formula  symmetry  system  method  theoretical bandgap [eV]  experiment
magnesium zinc oxide MgZn₃O₄  P-4m2  +2% isotropic strain within the (001) plane  TPSS  1.22  MgZn3O4 (alloy, P63mc): band gap 3.83 eV (film, optical absorption)
Li₃PSe₄  P-43m  in the unit cell of Li₃PS₄  GGA-PBEsol  1.73  -
Ga₆P₂As₃Sb  P3m1  in the unit cell of Al₆P₂As₃Sb  HSE  0.31  -
CdP2  I4122  -  HSE  1.39  CdP2 (phase not stated): band gap 2.02 eV
yttrium scandium indium nitride YScIn₂N₄  I4/mmm  P = 8 GPa  GGA-PBEsol  0.32  -
Bi2O2Se  I4/mmm  -0.5% uniaxial strain along [100]  r²SCAN  0.82  -
NbFeSb  F-43m  -3% biaxial strain in the (001) plane, other dimensions held  HSE  1.16  unstrained NbFeSb (F-43m): band gap 0.41 eV (room-temperature FTIR reflectance)
Zr₂P₂O  C2/m  -  HSE  0.00  -